## LiFe2O3 in P-1
hybrid DFT (HSE06) results
calculated band gap: 1.65 eV

## alpha-AlO(OH)
r2SCAN+rVV10 results
density: 3.41 g/cm³
energy above competing phases: -23 meV/atom
cohesive energy: 5.49 eV/atom
measured: density = 3400 kg/m³ (diaspore, α, 298 K)

## Li2Ti2WOF14 in C2
hybrid DFT (HSE06) results
calculated band gap: 5.79 eV

## NaUN2 in R-3m
DFT (PBE) results
density: 7.86 g/cm³
energy above competing phases: -5 meV/atom
cohesive energy: 5.48 eV/atom
states at Fermi level: 0.94 per eV per atom

## CsMnPdF6 in P4_1
r2SCAN+rVV10 results
volume: 16.2 Å³/atom

## Ta4PtBe in P4/nbm
DFT (PBE) results
density: 15.68 g/cm³
energy above competing phases: 29 meV/atom
cohesive energy: 7.28 eV/atom
states at Fermi level: 0.65 per eV per atom

## Au2ReCl6 in Fm-3m
DFT (r2SCAN) results
volume: 23.1 Å³/atom

## Li2Sn3O7 in C2/m, gap: HSE06, wavelength: 589, thickness: 500
r2SCAN+rVV10 with independent particles and HSE06's gap, at 589 nm results
refractive index at 589 nm, if that lies below the direct gap: 1.88
birefringence at 589 nm, if that lies below the direct gap: 0.120

## NiTeO3 in Pnma
r2SCAN+U fit to orders, Monte Carlo results
Néel temperature by the fit to orders: 68 K

## Y3Mg2CoSi3 in Amm2
DFT (r2SCAN) results
shear modulus: 53 GPa
Young's modulus: 127 GPa

## Co2O2(SO4)·3H2O in P-1
r2SCAN+rVV10 results
density: 3.15 g/cm³
cohesive energy: 4.13 eV/atom

## Li5V3O8 in P2/m
r2SCAN+U results
density: 3.76 g/cm³
energy above competing phases: 26 meV/atom

## AgBiS2 in Fd-3m
hybrid DFT (HSE06) results
calculated least direct gap: 2.29 eV

## CsAgZrSe3 in Cmcm
DFT (r2SCAN) results
formation energy: -1.25 eV/atom

## LiNbO3-type NiTiO3
DFT (r2SCAN) results
volume: 10.0 Å³/atom
measured: NiTiO3 (R-3): volume = 10.08 Å³/atom (diffraction)

## Ta3W2Ge3C in P6_3/mcm
DFT (r2SCAN) results
calculated band gap: 0.00 eV

## AsCl6 in C2/m
r2SCAN+D4 results
calculated least direct gap: 1.40 eV

## Cs2RbAu3As2 in R-3m
r2SCAN+rVV10 results
formation energy: -0.55 eV/atom

## YAlGeO5 in Pbam
DFT (r2SCAN) results
volume: 10.6 Å³/atom

## ClF in P1, no spin
r2SCAN+rVV10 results
volume: 22.4 Å³/atom

## zircon-type ScAsO4 in I41/amd
DFT (PBE) results
density: 4.27 g/cm³
energy above competing phases: -130 meV/atom
cohesive energy: 5.49 eV/atom

## Ti4Ga3 in P6/mmm
DFT (r2SCAN) results
volume: 15.6 Å³/atom

## ilmenite CdTiO3 in R-3
r2SCAN+rVV10 results
volume: 11.7 Å³/atom
measured: volume = 11.85 Å³/atom (diffraction)

## Ba3Y2Th3O12 in P-3m1
DFT (r2SCAN) results
density: 7.50 g/cm³
energy above competing phases: 65 meV/atom
cohesive energy: 6.95 eV/atom